- C9H5N (space group P-1, No. 2), under 2 GPa: r2SCAN+D4 cell volume per atom 9.6 Å³/atom [measured: C9H5N (P-1) at ambient pressure: volume = 11.57 Å³/atom (173 K, diffraction)]
- Ti5NbAl2C4 (space group P3m1, No. 156): DFT (r2SCAN) density of states N(E) averaged over approximately EF ± 0.4 eV 0.318 states/eV per atom
- Sc2BiSbTe6 (space group Cm, No. 8): DD-RSH-CAM calculated Eg (direct) 1.020 eV
- Pb2CdSnSe2S2 (space group Pm, No. 6), -1.6% isotropic strain within the (100) plane: MACE-MPA-0 (machine-learned potential) cell volume per atom 25.9 Å³/atom
- InGa3Al3Sb7 (space group R3m, No. 160): hybrid DFT (HSE06) calculated VBM–CBM gap 0.72 eV
- HfZn3Ga3 (space group R-3m, No. 166), -1% isotropic strain within the (0001) plane: hybrid DFT (HSE06) calculated VBM–CBM gap 0.00 eV
- Cu3Pb (space group I4/mmm, No. 139): MS-B86bl density of states N(E) averaged over approximately EF ± 0.2 eV 0.281 states/eV per atom, Fermi velocity averaged over the Fermi surface 8.960 10⁵ m/s
- Cr5NiTe8 (space group P2/m): PET-OMat-S (machine-learned potential) K0 47 GPa
- MgTe (space group F-43m, No. 216), under 4.5 GPa: GLLB-SC calculated VBM–CBM gap 4.50 eV [measured: MgTe (zincblende, F-43m) at ambient pressure: band gap = 3.4 eV (direct, low temperature)]
- Sc2OIBr (space group C2/m): rev-vdW-DF2 cell volume per atom 23.4 Å³/atom
- MnFe3Pd3Ni (space group Pmm2, No. 25): vdW-DF-cx magnetization M 1.76 μB per atom
- Mg4LaAl3 (space group P4/mmm, No. 123), biaxially strained by -3% in the (100) plane, cell otherwise fixed: DFT (r2SCAN) density of states N(E) averaged over approximately EF ± 0.2 eV 0.330 states/eV per atom, strain energy 17.16 meV per atom, mean in-plane stress (negative in compression) -4.065 GPa